When ZrTiSi2 [Pmc2_1, #26] (under biaxial strain of +2.4% in the (001) plane) is calculated with DFT (PBEsol), the mean atomic volume is 16.5 Å³/atom.
When WTi3O8 [Cm, #8] (under biaxial strain of -1.6% in the (001) plane) is calculated with DFT-LDA, the mean atomic volume is 10.8 Å³/atom.
When zincochromite (ZnCr2O4) (under biaxial strain of -2.4% in the (001) plane) is calculated with DFT (PBEsol) (remark: not the ground state), the mean atomic volume is 10.0 Å³/atom. Experimentally, unstrained ZnCr2O4 (Fd-3m) has a volume of 10.32 Å³/atom (298 K, diffraction).
We ran DFT-LDA on Ba2ScNbO6 [P4/mmm, #123] (under uniaxial strain of +1% in the [110] direction) and found that its calculated minimum direct energy gap is 0.657 eV.
When Ba3Ni2O5F2 [I4/mmm, #139] is calculated with PBE+U, the total magnetic moment per atom is 0.17 μB/atom.
When CuAlF4 [R-3m] is calculated with DFT (PBE), the formation energy from the elements is -2.27 eV atom⁻¹.
When Sr2ZrVO6 [P4/mmm, #123] (under biaxial strain of +3% in the (001) plane) is calculated with PET-OMat-S (machine-learned potential), the E(ε) − E(0) is 21.69 meV per atom and the mean biaxial stress (tension positive) is 8.006 GPa.
When GeSi2O6 [C2] (on the lattice of SnSi2O6) is calculated with HSE06@PBE, the calculated minimum direct energy gap is 6.372 eV.